Simulation summary

(100) AgO2Rb surface in Cmcm, 7.0 Å thick film by HISS (remark: doubtful: it includes the strain energy of another functional's geometry) => surface energy 0.20 J/m²
Ti2Ni2Sn in P42/mnm, neutral Ti vacancy (7-fold site), 40-atom cell by r2SCAN => density of states within about 0.4 eV of the Fermi level 0.606 states/eV per atom
(100) La2NiY surface in Pnma, 10.4 Å thick film by PBEsol => surface energy 1.16 J/m²
(110) Se5SrY4 surface in C2/m, 7.7 Å thick film by PET-OMat-S (machine-learned potential) => surface energy 0.77 J/m²
Se4SnZr in P2/c, 2D sheet, 2 layers thick by r2SCAN+D3(BJ) => electron affinity 5.62 eV
(10-11) ilmenite-type GeO3Zn surface, 16.5 Å thick film by HSEsol (remark: doubtful: it includes the strain energy of another functional's geometry) => surface energy 1.59 J/m²
Cu2Ag2Al3 in P1 by PET-MAD-S 1.6 (machine-learned potential) => transverse speed of sound in a polycrystal 2.006 km/s, elastic Debye temperature 274.4 K
Cs3K2RbSb2 in P3m1, Ca(K) (site 1 of 2), 1/8 substitution by r2SCAN => substitution energy -0.04 eV
(101) Ta4W5 surface in I4/mmm, 12.1 Å thick film by BEEF-vdW => density of states within about 0.2 eV of the Fermi level 0.822 states/eV per atom
(110) GaIn2Mg surface in I-4m2, 8.8 Å thick film by PBEsol => density of states within about 0.2 eV of the Fermi level 0.496 states/eV per atom
CaCu2Zn9 in P6/mmm, In(Zn) (8-fold site), 1/27 substitution by r2SCAN => lattice constant a 8.268 Å, lattice constant c 3.175 Å, mean distance from the doped site to its 8 nearest neighbours 2.843 Å, change in volume per atom 1.798 %
ISY, Br(S) in a sheet, 1/12 substitution by HSE06 (remark: doubtful: it includes the strain energy of another functional's geometry) => substitution energy 1.89 eV
CdPSSe2 in C2/m, 2D sheet, 1 monolayer by HSE06+D3 => ionization potential 6.40 eV
CaPd2PAs in I4mm by PBEsol => lowest optical phonon at the zone centre (negative if imaginary) 79.88 cm⁻¹
(100) ordered CdS0.4Te0.6 surface in Imm2, 6.6 Å thick film by HSE06 => calculated smallest direct gap 2.413 eV
Hf6PtP2 in P-62m, (10-10) surface, 12.7 Å film by PBEsol => work function 3.94 eV
Na4BeAlSi4O12Cl in I-4, neutral Si interstitial, 46-atom cell, from the pure elements by optB86b-vdW (remark: doubtful: it includes the strain energy of another functional's geometry) => defect formation energy 4.20 eV
chalcopyrite ZnSnAs2 in I-42d, Au substituting for Zn, 1 in 8 by r2SCAN => calculated gap between filled and empty levels 0.000 eV
(11-20) ordered AlAs0.5Sb0.5 surface in P3m1, 6.3 Å thick film by vdW-DF3-opt1 (remark: doubtful: it includes the strain energy of another functional's geometry) => surface energy 0.70 J/m²
LaRhSn3 in I4mm by PBEsol => lowest optical phonon at the zone centre (negative if imaginary) 70.10 cm⁻¹
2H-S2Ta, Cl(S), 1/16 substitution by r2SCAN+D3(BJ) => lattice constant a 3.318 Å, lattice constant c 12.17 Å, mean distance from the doped site to its 3 nearest neighbours 2.585 Å, change in volume per atom 0.532 %
2×2×2 charge-density-wave Se2Ti, 2D sheet, 1 monolayer by HSE06+D3(BJ) => calculated band gap 0.34 eV [experimental value: Se2Ti (P-3c1): band gap = 0.11 eV (film, 2 layers, 10 K, ARPES)]
IrMgNiSc in F-43m by r2SCAN => density of states within about 0.4 eV of the Fermi level 0.406 states/eV per atom
Ti3Al in P63/mmc, Ir substituting for Ti, 1 in 18 by PBEsol => calculated gap between filled and empty levels 0.000 eV
Y5Ir4In in P4/mmm, (110) surface, 4.7 Å film by r2SCAN => surface energy 1.15 J/m²
O2I in P21/c, neutral O vacancy (site 3 of 4), 24-atom cell, O-rich by r2SCAN+D3(BJ) => defect formation energy 1.03 eV
HfNi2Si2 in I4/mmm, Bi(Hf), 1/5 substitution by HSE06 => density of states within about 0.4 eV of the Fermi level 0.311 states/eV per atom
PbCdSnS3 in P3m1 by PBEsol => elastic constant C13 52.56 GPa, elastic constant C33 92.50 GPa, elastic constant C44 32.37 GPa, Poisson's ratio (Hill average) 0.326, longitudinal speed of sound in a polycrystal 4.000 km/s, transverse speed of sound in a polycrystal 2.031 km/s
Br2IZr in Amm2, Te(I), 1/8 substitution by r2SCAN+D3(BJ) => lattice constant a 6.339 Å, lattice constant b 12.46 Å, lattice constant c 6.903 Å, mean distance from the doped site to its 2 nearest neighbours 2.776 Å, change in volume per atom -1.032 %
brownmillerite Sr2In2O5 in Ima2, Ti substituting for In (6-fold site), 1 in 8 by r2SCAN+SOC (remark: doubtful: it includes the strain energy of another functional's geometry) => substitution energy -4.06 eV
(100) Ag2Sn surface in I4/mmm, 5.5 Å thick film by r2SCAN+SOC => work function 3.97 eV
Fe2MgPd12Zn in I4/mmm by SevenNet-l3i5 (machine-learned potential) => bulk modulus 166 GPa